Simulation summary

Task: estimate the the RPA on formation and cohesion (on r2SCAN's orbitals) result for C9S [No. 12].
Answer: formation energy E_f at the RPA level 0.14 eV per atom and RPA atomization energy per atom 6.53 eV per atom

Q: What does the RPA on formation and cohesion (on r2SCAN's orbitals) give for LaYO3 [Cm]?
A: The formation energy E_f at the RPA level is -3.72 eV per atom.

Q: What does the RPA on formation and cohesion (on r2SCAN's orbitals) give for cubic dicalcium stannide (remark: from white Sn)?
A: The formation energy E_f at the RPA level is -0.71 eV per atom.

Q: What does the RPA on formation and cohesion (on r2SCAN's orbitals) give for MgAl2O4 spinel [Fd-3m]?
A: The formation energy E_f at the RPA level is -3.36 eV per atom and the RPA atomization energy per atom is 5.88 eV per atom.
Experiment gives it a formation enthalpy of -2299 kJ/mol, or -3.404 eV/atom (298 K, NIST-JANAF thermochemical tables) and a cohesive energy of 6.101 eV per atom.